Computed values

tetragonal Co$_3$Fe$_2$Ni$_3$ [P$\bar{4}$m2, no. 115] | EAM (force field) (remark: without LO-TO splitting) | highest zone-center phonon frequency 310 cm-1
monoclinic AlCu$_2$InO$_4$ [P2/m, no. 10], -2.4% (001) biaxial strain | MACE-MPA-0 (machine-learned potential) | volume 11.8 Å³/atom
rutile-type CaBr2 [P42/mnm], +2% uniaxial strain along [110] | PBEsol | lattice constant a 6.819 Å | lattice constant c 4.283 Å | density 3.334 g/cm³ | mean distance to the nearest neighbour 2.870 Å | shortest distance from Ca to its first shell of neighbours 2.859 Å | longest distance from Ca to its first shell of neighbours 2.933 Å; vs observed: unstrained CaBr2 (Pnnm): density = 3.35 g/cm³ (298 K)
rhombohedral InN$_4$Sc$_3$ [R$\bar{3}$m, no. 166], at p = 20 GPa | PBEsol | lattice constant a 3.119 Å | lattice constant c 30.18 Å | density 5.990 g/cm³ | mean distance to the nearest neighbour 2.182 Å
tetragonal MnVZn$_6$ [P4/mmm, no. 123], -1.6% (001) biaxial strain | AM05 (remark: doubtful) | density of states within about 0.2 eV of the Fermi level 0.420 states/eV per atom | spin polarisation near the Fermi level 1.56 % | largest spin moment on one atom 2.390 μB
dhcp copper | PET-OMat-S (machine-learned potential) (remark: without LO-TO splitting) | highest zone-center phonon frequency 246 cm-1
MgZnTe2 [P3m1] | HSE06@PBE | calculated smallest direct gap 2.304 eV
orthorhombic HfSi$_2$Ta [Immm, no. 71], lattice fixed to that of TiTaSi$_2$ | PBEsol | mean distance to the nearest neighbour 2.566 Å | mean distance from the Hf site to its 12 nearest neighbours 2.782 Å
NbSe$_4$Sn, ultrathin sheet | PBE | work function 5.50 eV
trigonal Cd$_2$S$_3$TeZn$_2$ [P3m1, no. 156] | MACE-MPA-0 (machine-learned potential) | lowest optical phonon at the zone centre (negative if imaginary) 26.35 cm⁻¹
rhombohedral nickel chloride [R$\bar{3}$m, no. 166], lattice fixed to that of NiBr$_2$ | LDA | largest spin moment on one atom 1.380 μB; vs observed: unstrained NiCl2 (CdCl2 type, R-3m): ordered moment = 2.11 μB (for Ni)
monoclinic CrMoN$_4$W$_2$ [Cm, no. 8], -0.75% (100) biaxial strain | PBE (remark: doubtful) | volume 9.6 Å³/atom
FeB-type HfSi [Pnma], -2% uniaxial strain along [100] | MACE-MPA-0 (machine-learned potential) | volume 16.9 Å³/atom; vs observed: unstrained HfSi (Pnma): volume = 16.97 Å³/atom (diffraction)
rhombohedral HgSeTeZn [R3m, no. 160] | PBE | lowest optical phonon at the zone centre (negative if imaginary) 24.23 cm⁻¹
monoclinic Cd$_6$SSe$_3$Te$_2$ [C2/m, no. 12] | PET-MAD-S 1.6 (machine-learned potential) | bulk modulus 54 GPa
BaCaSn2O6 [P4/mmm] | LDA (remark: doubtful) | hole mass (harmonic mean over directions) 1.013 m_e